Simulation summary

1. Ba2ZrTiO6 (space group Fm-3m), +0.5% uniaxial strain along [110]: PET-OMat-S+D3(BJ) (machine-learned potential) average volume per atom 13.9 Å³ per atom
2. platinum thallium arsenide Pt<sub>5</sub>TlAs (space group No. 123): GGA-PBE average volume per atom 17.2 Å³ per atom
3. magnesium scandium sulfide thiospinel, -1.5% (001) biaxial strain: PET-OMat-S (machine-learned potential) average volume per atom 21.6 Å³ per atom; vs measured: unstrained MgSc2S4 (Fd-3m): volume 21.43 Å³/atom (diffraction)
4. Be<sub>15</sub>Dy<sub>6</sub>Mn<sub>8</sub> intermetallic (space group No. 160): GGA-PBE average volume per atom 13.4 Å³ per atom
5. PdSn<sub>4</sub> intermetallic (space group No. 68): GGA-PBEsol average volume per atom 23.9 Å³ per atom; vs measured: volume 23.55 Å³/atom (diffraction)
6. zinc tin telluride Zn<sub>3</sub>Sn<sub>2</sub>Te<sub>5</sub> (space group No. 12): PET-MAD-S 1.6 (machine-learned potential) average volume per atom 26.9 Å³ per atom
7. wolfram: GGA-PBE average volume per atom 16.0 Å³ per atom; vs measured: volume 15.85 Å³/atom (298 K, diffraction)
8. gallium yttrium nitride GaYN<sub>2</sub> (space group No. 8): DFT-LDA average volume per atom 13.9 Å³ per atom
9. PtTe (space group R-3m), -1% biaxial strain in the (0001) plane: DFT-LDA average volume per atom 22.1 Å³ per atom; vs measured: unstrained PtTe (R-3m): volume 22.65 Å³/atom (diffraction)
10. AlNbCo6 (space group P4/mmm): DFT-LDA average volume per atom 10.8 Å³ per atom
11. Pb2TiSnO6 (space group I4/m): GGA-PBEsol average volume per atom 12.7 Å³ per atom
12. Ge<sub>2</sub>SeTe (space group No. 123), P = 1 GPa: AM05 average volume per atom 23.4 Å³ per atom